Computed values

Crystal	Symmetry	measured	Method	Result
caesium iodate	R3m	a = 6.605, c = 8.087 Å (296 K, diffraction)	GGA-PBE	a-axis lattice constant 6.737 Å; lattice constant c 8.459 Å
Pb3B3O10N	Pnma	a = 10.348, b = 7.891, c = 11.212 Å (293 K, diffraction, on the paper's own axes)	r2SCAN+rVV10	a-axis lattice constant 10.262 Å; lattice constant b 7.917 Å; lattice constant c 11.056 Å
orthoferrite TmFeO3	-	a = 5.576, b = 7.584, c = 5.251 Å (diffraction, on the paper's own axes)	r2SCANh	a-axis lattice constant 5.542 Å; lattice constant b 7.536 Å; lattice constant c 5.188 Å
rutile ZnF2	P42/mnm	a = 4.703, c = 3.134 Å (296 K)	PBE0	a-axis lattice constant 4.736 Å; lattice constant c 3.141 Å
rock-salt lanthanum monoselenide	Fm-3m	a = 6.06 Å (rock-salt)	AM05	a-axis lattice constant 6.025 Å
CaCu5-type lanthanum pentanickel	-	a = 5.014, c = 3.983 Å (CaCu5 type)	r²SCAN	a-axis lattice constant 4.955 Å; lattice constant c 3.940 Å
Ni2MnIn	Fm-3m	a = 6.068 Å (L2_1)	vdW-DF3-opt2	a-axis lattice constant 6.003 Å
Ca2AlNbO6	P21/c	a = 5.377, b = 5.416 Å (295 K, neutron powder diffraction, on the paper's own axes)	r2SCAN+D3	a-axis lattice constant 5.342 Å; lattice constant b 5.408 Å; lattice constant c 9.266 Å; β 125.07 °
Th3P4-type La3Te4	-	a = 9.626 Å (cubic Th3P4 type, 300 K, powder XRD Rietveld)	r2SCANh	a-axis lattice constant 9.701 Å
orthorhombic bismuth orthoniobate	-	a = 5.683, b = 11.717, c = 4.985 Å (diffraction, on the paper's own axes)	GGA-PBE	a-axis lattice constant 5.806 Å; lattice constant b 11.807 Å; lattice constant c 5.076 Å
cyanospinel potassium mercuricyanide	-	a = 12.786 Å (cubic)	r2SCAN0	a-axis lattice constant 12.802 Å
Cu3PS4	Pmn21	a = 7.289, b = 6.334, c = 6.083 Å (single crystal, 296 K, single-crystal XRD, on the paper's own axes)	HSEsol	a-axis lattice constant 7.198 Å; lattice constant b 6.261 Å; lattice constant c 6.009 Å
L21 TiCo2Si	-	a = 5.743 Å	r2SCAN+D3	a-axis lattice constant 5.684 Å
B2 RhAl	Pm-3m	a = 2.98 Å (CsCl type)	rVV10	a-axis lattice constant 3.018 Å
FeSi-type manganese silicide	-	a = 4.557 Å (cubic)	BEEF-vdW	a-axis lattice constant 4.519 Å
Hg3Tl2S4	C2/c	-	r²SCAN	a-axis lattice constant 11.794 Å; lattice constant b 6.751 Å; lattice constant c 13.316 Å; β 114.00 °
Lu5Si3	P63/mcm	a = 8.241 Å (Mn5Si3 type)	r2SCAN+D3	a-axis lattice constant 8.150 Å; lattice constant c 6.084 Å
pentasilver orthoperiodate	R-3c	a = 5.937, c = 32.147 Å (diffraction)	vdW-DF2	a-axis lattice constant 6.181 Å; lattice constant c 33.500 Å
RbTiO(PO4)	Pna21	a = 12.963, b = 6.503, c = 10.562 Å (293 K, diffraction, on the paper's own axes)	LAK	a-axis lattice constant 13.012 Å; lattice constant b 6.534 Å; lattice constant c 10.577 Å
AuCl3	P21/c	a = 6.57, b = 11.04, c = 6.44 Å (X-ray cell quoted from Acta Cryst. 11, on the paper's own axes)	vdW-DF3-opt2	a-axis lattice constant 6.386 Å; lattice constant b 10.952 Å; lattice constant c 6.435 Å; β 113.97 °
α-dicobalt silicate	-	a = 10.328, b = 6.019, c = 4.782 Å (diffraction, on the paper's own axes)	vdW-DF-cx	a-axis lattice constant 9.952 Å; lattice constant b 5.860 Å; lattice constant c 4.850 Å
inverse Heusler Fe2CoSi	F-43m	a = 5.64 Å (polycrystal, 295 K, powder X-ray diffraction)	HSEsol	a-axis lattice constant 5.562 Å
monoclinic lanthanum(III) phosphate	-	a = 6.839, b = 7.075, c = 6.508 Å (monazite, P21/n setting, powder XRD, on the paper's own axes)	r²SCAN	a-axis lattice constant 6.522 Å; lattice constant b 7.109 Å; lattice constant c 8.312 Å; β 126.45 °
caesium silver indium chloride double perovskite	-	a = 10.481 Å (cubic double perovskite (elpasolite), powder XRD)	BLYP	a-axis lattice constant 10.907 Å